Calculated properties

With DFT (PBE), we obtain for SrRuNO2 in P4/mmm a cell volume per atom of 12.5 Å³ per atom.
With DFT (PBEsol), we obtain for grattarolaite (Fe3PO7) in R3m (-1.5% biaxial strain in the (0001) plane) (remark: not the ground state) a cell volume per atom of 11.6 Å³ per atom. Experimentally, unstrained Fe3PO7 (R3m) has a volume of 11.54 Å³/atom (diffraction).
With MACE-MPA-0 (machine-learned potential), we obtain for Ba2 F2 Ga1 O4 Sc1 in I4/mmm (-1% biaxial strain parallel to (110)) a cell volume per atom of 14.1 Å³ per atom.
With MACE-MPA-0 (machine-learned potential), we obtain for LaLuO3 (lanthanum lutetium oxide) in P3m1 a cell volume per atom of 14.7 Å³ per atom.
With PET-OMAD-S (machine-learned potential), we obtain for Al2 As3 Ga2 P1 in P-4m2 (+1% biaxial strain parallel to (001)) a cell volume per atom of 22.4 Å³ per atom.
With DFT-LDA, we obtain for GdFeO3-type bismuth nickelate (+3% biaxial strain parallel to (001)) a cell volume per atom of 10.9 Å³ per atom.
Calculations on GaAs (gallium arsenide) in R-3m with r2SCAN meta-GGA yield a cell volume per atom of 23.1 Å³ per atom. In experiments on GaAs (F-43m), the volume is 22.59 Å³/atom (diffraction).
With DFT (PBE), we obtain for alpha-quartz silica in P3221 a cell volume per atom of 13.0 Å³ per atom. Experimentally, it has a volume of 12.57 Å³/atom (diffraction).
Calculations on rock-salt SnSe in Fm-3m with DFT-LDA yield a cell volume per atom of 25.6 Å³ per atom. When it is measured, the volume is 27.27 Å³/atom (diffraction).
Calculations on Li2 Nb1 O6 Ta1 in Cm with MACE-MPA-0 (machine-learned potential) yield a cell volume per atom of 12.8 Å³ per atom.
Calculations on GeSiO4 in F-43m with DFT (PBE) yield a cell volume per atom of 19.2 Å³ per atom.
With DFT (PBEsol), we obtain for As2 Ga4 N1 P1 in P-42m (at p = 2 GPa) a cell volume per atom of 18.4 Å³ per atom.
Calculations on As2 In4 P1 Sb1 in Pmm2 with PET-OMat-S (machine-learned potential) yield a cell volume per atom of 30.4 Å³ per atom.
Calculations on Al4 As1 P2 Sb1 in Pmm2 with PET-OMat-S (machine-learned potential) yield a cell volume per atom of 23.6 Å³ per atom.
Calculations on Ni1 Pt1 Si2 Ti2 in P21/m with DFT (PBE) yield a cell volume per atom of 14.1 Å³ per atom.
With DFT (PBE), we obtain for Hg1 P6 Sn3 Zn2 in P-4m2 (+2% biaxial strain parallel to (110)) a cell volume per atom of 24.7 Å³ per atom.